First-principles data

Al$_6$P$_5$As (Cm), using the Ga$_6$P$_5$As cell parameters
functional: DFT-PBEsol
remark: doubtful
electron effective mass: 0.31 mₑ

Mg$_2$CdZnS$_4$ (R$\bar{3}$m)
functional: DFT-PBEsol
theoretical density: 4.175 g cm⁻³
average nearest-neighbour interatomic distance: 2.582 angstrom
lattice parameter a: 3.681 angstrom
c: 36.07 angstrom
mean bond length between the S site and its 6 nearest neighbours: 2.604 angstrom

ordered Cd$_3$As$_{1.5}$P$_{0.5}$ (R$\bar{3}$m)
functional: MACE-MPA-0 (machine-learned potential)
lowest optical phonon frequency at Γ (imaginary shown as negative): -51.84 cm^-1

Cu2NiPbS4 (I-4), +0.8% uniaxial strain along [001]
functional: DFT-PBEsol
density of states N(E) averaged over approximately E$_F$ ± 0.2 eV: 0.691 states/eV per atom

GaAlO$_3$ (Cm), +1.5% (001) biaxial strain
functional: PBE+D3(BJ)
calculated lowest direct bandgap: 3.127 eV
experimental value: GaAlO3 (alloy, R-3c): band gap 6.45 eV (film, XPS energy-loss onset)

PtPd$_2$NiGe$_4$ (Pm), -0.75% (001) biaxial strain
functional: DFT-PBE
lattice parameter a: 5.676 angstrom
b: 3.606 angstrom
c: 6.218 angstrom
theoretical density: 9.878 g cm⁻³
average nearest-neighbour interatomic distance: 2.468 angstrom
smallest first-neighbour distance of nickel: 2.439 angstrom

ordered Sn$_{0.25}$Si$_{0.75}$ (P$\bar{4}$m2), (001) in-plane biaxial strain of +3%, no out-of-plane cell relaxation
functional: GFN1-xTB (tight binding)
remark: without LO-TO splitting
ω$_{max}$(Γ): 399 cm^-1

Li$_3$CoF$_6$ (R$\bar{3}$)
functional: DFT-PBE
net magnetization: 0.2 μB per atom

PdNi$_5$Al$_6$ (C2/m), -0.75% (010) biaxial strain
functional: DFT-PBE
density of states N(E) averaged over approximately E$_F$ ± 0.4 eV: 0.409 states/eV per atom

FePtNi$_2$ (Pmmm), -1.2% (001) biaxial strain
functional: AM05
density of states N(E) averaged over approximately E$_F$ ± 0.2 eV: 1.010 states/eV per atom
average band velocity magnitude at E$_F$: 2.792 10⁵ m/s
DOS spin polarization near E$_F$: -48.25 %
largest local magnetic moment (spin contribution): 2.783 μB

KNO3 phase IV (Pnma), +3% biaxial strain in the (001) plane
functional: PET-OMAD-S (machine-learned potential)
E$_{strain}$: 2.287 meV per atom
mean in-plane stress σ$_∥$ (positive = tensile): 0.733 GPa

rock-salt LaP, -2.4% (001) biaxial strain
functional: DFT-PBEsol
lowest optical phonon frequency at Γ (imaginary shown as negative): 126.7 cm^-1

WMoS$_2$Se$_2$ (P$\bar{6}$m2)
functional: DFT-PBE
calculated lowest direct bandgap: 1.121 eV
experimental value: WMoS2Se2 (alloy, P63/mmc): optical gap 1.74 eV (nanostructure, UV-Vis absorbance)

Zr$_2$As$_3$PS$_{12}$ (Pm), applied [001]–[010] shear of +2.25%
functional: DFT-PBE
orientationally averaged effective hole mass (harmonic average): 0.907 mₑ
E$_{strain}$: 0.243 meV per atom
shearing stress: 0.124 GPa

HfSnO$_4$ (Cmmm), -2.4% [100] uniaxial strain
functional: GW (G₀W₀@PBEsol)
calculated lowest direct bandgap: 4.195 eV

Cu4SiCO6 (C2)
functional: DFT-PBE
lattice parameter a: 5.941 angstrom
b: 11.37 angstrom
c: 5.816 angstrom
theoretical density: 3.647 g cm⁻³
average nearest-neighbour interatomic distance: 1.613 angstrom
conventional unit-cell parameter β: 115.3 deg